{"formula": "Al", "xc": "r2SCAN, at 300 K with vibrations", "volume per atom [Å^3/atom]": 16.2, "expt.": "volume = 16.41 Å³/atom (diffraction)"}
{"formula": "calcite-type GaBO3", "xc": "rVV10", "ΔHf [eV/atom]": -2.25}
{"formula": "gamma-CuI", "sg": "F-43m", "xc": "SCAN", "volume per atom [Å^3/atom]": 27.0, "expt.": "volume = 27.74 Å³/atom (diffraction)"}
{"formula": "rhombohedral Ba3Cr2O8", "sg": "R-3m", "xc": "r2SCANh", "volume per atom [Å^3/atom]": 15.6, "expt.": "volume = 15.68 Å³/atom (296 K, diffraction)"}
{"formula": "monoclinic RbBa2P5O15", "sg": "Pc", "xc": "r2SCAN", "volume per atom [Å^3/atom]": 15.2, "expt.": "volume = 14.94 Å³/atom (173 K, diffraction)"}
{"formula": "LiNbO3-type LiTaO3", "xc": "MS2", "volume per atom [Å^3/atom]": 10.4, "expt.": "volume = 10.57 Å³/atom (293 K, diffraction)"}
{"formula": "diamond (C)", "case": "at the r²SCAN equilibrium geometry", "xc": "PBE0", "computed bandgap energy [eV]": 6.05, "expt.": "band gap = 5.5 eV (diamond, 298 K)"}
{"formula": "Bi4O3(BO3)2", "sg": "P21/c", "xc": "r2SCAN0", "volume per atom [Å^3/atom]": 13.5, "expt.": "volume = 13.55 Å³/atom (diffraction)"}
{"formula": "GdFeO3", "sg": "Pnma", "xc": "r2SCAN+D4", "ΔHf [eV/atom]": -2.81, "expt.": "formation enthalpy = -1360 kJ/mol, or -2.82 eV/atom (298.15 K, solid-state electrochemical cells and DSC)"}
{"formula": "m-LaVO4", "case": "at the r²SCAN equilibrium geometry", "xc": "DD-r2SCANH with spin-orbit coupling", "computed bandgap energy [eV]": 6.10, "expt.": "optical gap = 3.4 eV (roughly, from a Tauc plot that assumes an indirect gap, at room temperature, by diffuse reflectance, on a polycrystal)"}
{"formula": "orthorhombic CsYHgSe3", "sg": "Cmcm", "xc": "SCAN", "unit-cell edge length a [Å]": 4.251, "cell length b [Å]": 16.078, "c-axis lattice parameter [Å]": 11.069, "expt.": "a = 4.223, b = 15.839, c = 10.997 Å (153 K, diffraction, on the paper's own axes)"}
{"formula": "alpha-ZrSi", "sg": "Pnma", "xc": "HSE06", "ΔHf [eV/atom]": -1.04, "expt.": "formation enthalpy = -37 kcal/mol (FeB type, 298 K)"}
{"formula": "rock-salt SrSe", "sg": "Fm-3m", "xc": "PBE0", "polycrystalline shear modulus G [GPa]": 29.2, "isotropic Young's modulus [GPa]": 71.9, "Poisson coefficient ν in the isotropic approximation": 0.229, "second-order elastic constant C11 [GPa]": 101, "second-order elastic constant C12 [GPa]": 16.0, "second-order elastic constant C13 [GPa]": 16.0}
{"formula": "Ti2InC MAX phase", "xc": "LDA", "ΔHf [eV/atom]": -0.77}
{"formula": "phenakite (Be2SiO4)", "xc": "r2SCAN0", "polycrystalline shear modulus G [GPa]": 109, "isotropic Young's modulus [GPa]": 276, "Poisson coefficient ν in the isotropic approximation": 0.270, "second-order elastic constant C11 [GPa]": 350, "second-order elastic constant C12 [GPa]": 148, "second-order elastic constant C13 [GPa]": 95.4, "expt.": "shear modulus = 98.9 GPa (phenacite, single crystal, 298 K, isotropic average), C11 = 341.9 GPa, C12 = 148 GPa, C13 = 136 GPa"}
{"formula": "alpha-MgH2", "sg": "P42/mnm", "case": "on the r2SCAN structure", "xc": "DD-RSH-CAM", "computed direct band gap [eV]": 7.08}
{"formula": "fluorite-type CoSi2", "sg": "Fm-3m", "xc": "revPBE", "unit-cell edge length a [Å]": 5.382, "expt.": "a = 5.36 Å (fluorite, 298 K)"}
{"formula": "HfAu2", "sg": "I4/mmm", "xc": "HSE06", "ΔHf [eV/atom]": -0.58}
{"formula": "cubic LiI", "sg": "Fm-3m", "xc": "r2SCAN+D3", "computed bandgap energy [eV]": 5.01, "expt.": "band gap = 6.1 eV (NaCl structure)"}
{"formula": "monoclinic NbSe3", "sg": "P2_1/m", "xc": "r2SCANh", "volume per atom [Å^3/atom]": 22.5, "expt.": "volume = 21.39 Å³/atom (diffraction)"}
{"formula": "Cu", "xc": "revPBE+D3", "vL [km/s]": 5.35, "vT [km/s]": 2.73, "Debye temperature [K]": 400, "expt.": "longitudinal speed of sound = 4600 m/s (293 K), transverse speed of sound = 2.33 km/s (293 K, ultrasonic), Debye temperature = 315 K (3-layer polytype, calorimetric, Debye curve matched to heat capacity at half of 3R)"}
{"formula": "B1 SrO", "xc": "r2SCANh", "unit-cell edge length a [Å]": 5.151, "expt.": "a = 5.16 Å (cubic)"}
{"formula": "CsCl-type NiAl", "xc": "r2SCANh", "polycrystalline shear modulus G [GPa]": 89.8, "isotropic Young's modulus [GPa]": 231, "Poisson coefficient ν in the isotropic approximation": 0.287, "second-order elastic constant C11 [GPa]": 248, "second-order elastic constant C12 [GPa]": 147, "second-order elastic constant C13 [GPa]": 147, "expt.": "shear modulus = 70 GPa (single crystal, aggregate average of measured single-crystal constants), Young's modulus = 188 GPa (B2, polycrystal, 298 K, stoichiometric), Poisson's ratio = 0.313 (polycrystal, 295 K), C11 = 212 GPa (B2, single crystal, 298 K), C12 = 143 GPa (B2, single crystal, 298 K)"}
{"formula": "Cs2CO3", "sg": "P21/c", "xc": "rVV10", "unit-cell edge length a [Å]": 6.177, "cell length b [Å]": 10.481, "c-axis lattice parameter [Å]": 7.748, "lattice angle β [°]": 97.69}